C6H6N2O2S (P21/c): theory against experiment

### Volume
| source | value | notes |
|---|---|---|
| r2SCAN+rVV10 | 10.01 Å³/atom | calculated |
| expt. | 10.78 Å³/atom | 293 K, diffraction |